Simulation summary

## CaFeSb2O6 (space group No. 146)
AK13 results
largest atomic spin magnetic moment: 3.709 Bohr magnetons

## MgZnBi4Se8 (space group R3m)
SOGGA results
hole effective mass (harmonic mean over directions): 0.586 m_e

## SO2Cl2 (space group No. 43), under 1 GPa
HSE06+D3 results
average volume per atom: 20 Å3/atom

## W6SnPb (space group No. 200)
MACE-MPA-0 (machine-learned potential) results
remark: without LO-TO splitting
highest-frequency Γ mode without LO–TO splitting: 174 cm⁻¹

## C14H18Au2Cl4N2 (space group No. 12), biaxially strained by +1.5% in the (001) plane, cell otherwise fixed
DD-RSH-CAM results
computed electronic band gap: 4.1 eV

## MgTiSi2O7 (space group No. 5)
r²SCAN results
remark: doubtful
hole effective mass (harmonic mean over directions): 2.145 m_e

## Pd7Tl (space group No. 225), in the Pd7Al lattice
OFR2 results
mean density of states in a window of roughly ±0.2 eV centred on E_F: 1.293 states/eV per atom

## PbHfO3 (space group Ima2), +3% shear strain between [001] and [010]
mBJ results
computed electronic band gap: 3.2 eV
observed: unstrained PbHfO3 (perovskite, Pbam): band gap 3.4 eV (optical measurement)

## SrCu2O2 (space group No. 141), in the BaCu2O2 lattice
GGA-PBEsol results
remark: without LO-TO splitting
highest-frequency Γ mode without LO–TO splitting: 560 cm⁻¹

## Mn2Au5Si (space group No. 55)
MS0 results
mean density of states in a window of roughly ±0.4 eV centred on E_F: 0.376 states/eV per atom
spin polarization near E_F: -23.85 %
largest atomic spin magnetic moment: 4.284 Bohr magnetons

## Ca2PbO3 (space group No. 164)
LDA results
hole effective mass (harmonic mean over directions): 0.646 m_e
arithmetic mean of the Voigt and Reuss shear moduli: 71.75 GPa
Hill Young's modulus E_H: 180.1 GPa
elastic modulus C11: 212.4 GPa
elastic modulus C12: 69.42 GPa

## RuCo2CuNiAl5 (space group No. 38)
MACE-MPA-0 (machine-learned potential) results
arithmetic mean of the Voigt and Reuss shear moduli: 85.27 GPa
Hill Young's modulus E_H: 219.9 GPa
Hill-averaged Poisson ratio: 0.289
polycrystalline longitudinal sound velocity: 6.722 km s⁻¹
S-wave velocity of the polycrystalline material: 3.659 km s⁻¹
elastic Debye temperature θ_D: 524.8 K